Calculated properties

formula & space group & case & lab value & method & remark & calculated band gap [eV] \\
\hline
Y2BrCl5 & Pm & - & - & HSE06 & - & 4.96 \\
triiron tetraselenide & P$\bar{4}$2m, No. 111 & - & Fe3Se4 (C2/m): band gap 0 eV (metallic, no gap) & HSE06 & - & 1.62 \\
Ru2Ge & Pnma & - & - & r²SCAN+rVV10 & - & 0.00 \\
AlFLi$_{6}$MoO$_{7}$ & F$\bar{4}$3m, No. 216 & - & - & r²SCAN & - & 0.58 \\
Ag$_{2}$O$_{2}$Pd & Immm, No. 71 & - & - & HSE06 & - & 1.12 \\
Mn$_{3}$Ni$_{2}$O$_{8}$ & P4$_{3}$32, No. 212 & - & - & r²SCAN+U & - & 1.28 \\
double perovskite IrNiO$_{6}$Sm$_{2}$ & - & - & - & HSE06 & 4f levels left out & 1.27 \\
LuOCl & R-3m & - & - & DD-r²SCANH with spin-orbit coupling & - & 7.56 \\
TiZn2 & P6/mmm & - & - & r²SCAN & - & 0.00 \\
AgGaSiTe4 & I-4 & - & - & r²SCAN & - & 1.67 \\
BiO2 & C2/c & - & optical gap 2.0 eV (at an unstated temperature) & GW (G₀W₀@HSE06) & - & 2.85 \\
AgO & P42/mmc & no spin & AgO (P21/c): band gap 1.1 eV (upper end of a quoted experimental range) & PBE & - & 0.00 \\
TlBa2NbO6 & R-3 & - & - & an optimally tuned hybrid with spin-orbit coupling & - & 3.99 \\
RuSi4P4 & Cc & - & RuSi4P4 (P1): band gap 1.9 eV (powder, diffuse reflectance) & r²SCAN & - & 1.35 \\
CsLiO$_{2}$Zn & I$\bar{4}$m2, No. 119 & - & - & HSE06 & - & 4.11 \\
FeH$_{3}$Ti & Cmcm, No. 63 & - & - & r²SCAN & - & 0.00 \\
Br$_{6}$GeTl$_{2}$ & Fm$\bar{3}$m, No. 225 & - & - & HSE06 & - & 1.23 \\
NaRbS & P4/nmm, No. 129 & - & - & HSE06 & - & 3.46 \\
MgBe2TeO6 & R-3 & - & - & DD-r²SCANH with spin-orbit coupling & - & 7.06 \\
Ba$_{2}$GaO$_{6}$Ta & R$\bar{3}$m, No. 166 & - & - & HSE06 & - & 4.24 \\
AgCs$_{2}$F$_{6}$K & I4/mmm, No. 139 & - & - & HSE06 & - & 1.94 \\
NiTaTe & P2$_{1}$/m, No. 11 & - & - & r²SCAN+rVV10 & - & 0.00 \\
LiBaCuS2 & I-4m2 & - & - & HSE06 & - & 1.75 \\
BaBi$_{2}$O$_{6}$ & P$\bar{3}$1m, No. 162 & - & optical gap 1.93 eV (diffuse reflectance) & r²SCAN & - & 1.92 \\
BaF$_{6}$Th & P$\bar{6}$m2, No. 187 & - & - & r²SCAN & - & 5.64 \\
BaMo$_{3}$S$_{3}$ & P6$_{3}$/m, No. 176 & - & - & HSE06 & - & 0.00 \\
BrF$_{3}$PdRb$_{2}$ & Amm2, No. 38 & - & - & HSE06 & - & 2.99 \\
KNaO & I4$_{1}$22, No. 98 & - & - & HSE06 & - & 1.20 \\
CrH$_{2}$Li & P4/mmm, No. 123 & - & - & r²SCAN & - & 0.00 \\
KBiF6 & P42/mcm & - & - & r²SCAN & - & 3.89 \\
K2AgP & Cmcm & - & - & DD-RSH-CAM with spin-orbit coupling & - & 2.33 \\
Li$_{3}$Mg$_{2}$O$_{6}$Os & Fddd, No. 70 & - & - & r²SCAN & - & 1.59 \\